Computed values

## MgZnS2 (magnesium zinc sulfide) (space group P-4m2, tetragonal), +0.75% (001) biaxial strain
vdW-DF3-opt2 results
V/N: 21.2 Å³ per atom

## intermetallic RhCuZn4 (space group C2/m, monoclinic)
r2SCAN+SOC results
V/N: 13.2 Å³ per atom

## CaY3Al8 (space group R3m), -3% biaxial strain in the (0001) plane
MACE-MPA-0 (machine-learned potential) results
V/N: 19.7 Å³ per atom

## rock-salt lanthanum nitride, external pressure of 6 GPa
HSE06 hybrid DFT results
remark: doubtful: the result may have an error that comes from the set-up or the analysis
V/N: 17.9 Å³ per atom
experiment: LaN (Fm-3m) at ambient pressure: volume 18.50 Å³/atom (diffraction)

## C6H12N2PdS4 (space group P-1, triclinic), external pressure of 3 GPa
r2SCAN+D3(BJ) results
V/N: 9.5 Å³ per atom

## Ta3Mo2Rh (space group P4/mmm)
r2SCAN meta-GGA results
V/N: 16.5 Å³ per atom

## Pt2Al (space group Pnma)
PET-MAD-S 1.6 (machine-learned potential) results
V/N: 14.7 Å³ per atom

## intermetallic NdCo2Cd (space group Pmma, orthorhombic)
r2SCAN meta-GGA results
remark: doubtful
V/N: 18.9 Å³ per atom

## CO2 (space group Pbcn), at 3 GPa
rVV10 results
V/N: 12.0 Å³ per atom
experiment: CO2 (Pa-3) at ambient pressure: volume 14.82 Å³/atom (150 K, diffraction)

## intermetallic Zr2CoNiBi2 (space group P-4m2, tetragonal)
GGA-PBEsol results
V/N: 19.5 Å³ per atom

## Ag2TiF6 (space group P-31m)
DFT-LDA results
V/N: 13.5 Å³ per atom

## Sn2VS5Se (space group P3m1, trigonal)
r2SCAN+rVV10 results
V/N: 22.0 Å³ per atom

## Sn4GeSi7 (space group P3m1, trigonal)
GFN1-xTB (tight binding) results
V/N: 25.2 Å³ per atom

## PdPtB (palladium platinum boride) (space group Cm, monoclinic)
GGA-PBEsol results
V/N: 12.7 Å³ per atom

## BaCr2O5 (barium chromium oxide) (space group Pmmn, orthorhombic), +4.5% [001] uniaxial strain
r2SCAN+rVV10 results
V/N: 14.0 Å³ per atom

## In5GaP6 (indium gallium phosphide) (space group P3m1, trigonal), -1% (0001) biaxial strain
r2SCAN meta-GGA results
V/N: 24.4 Å³ per atom

## Ni2InSn (space group Ama2), at 4 GPa
r2SCAN meta-GGA results
V/N: 15.6 Å³ per atom

## intermetallic Co2AlGa2 (space group P-3m1, trigonal)
r2SCAN meta-GGA results
V/N: 13.3 Å³ per atom

## BiGa2AlN4 (space group Ama2)
r2SCAN meta-GGA results
V/N: 13.1 Å³ per atom

## Hf4ZrN4 (hafnium zirconium nitride) (space group I4/m, tetragonal), -0.5% (001) biaxial strain
PET-MAD-S 1.6 (machine-learned potential) results
V/N: 12.9 Å³ per atom

## VRhAuZn (space group I-4m2)
PET-OMat-S (machine-learned potential) results
V/N: 14.8 Å³ per atom

## GePBr (space group P63mc, hexagonal)
CHGNet 0.3.0+D3(BJ) (machine-learned potential) results
remark: doubtful: it relaxed to a cell whose proportions differ from the given one's by over 8%
V/N: 23.0 Å³ per atom

## Al2In2STe3 (space group P3m1, trigonal), +2% (0001) biaxial strain
MACE-MPA-0+D3(BJ) (machine-learned potential) results
V/N: 31.6 Å³ per atom

## Fr2SnH6 (francium tin hydride) (space group P-3m1, trigonal)
GGA-PBEsol results
V/N: 17.8 Å³ per atom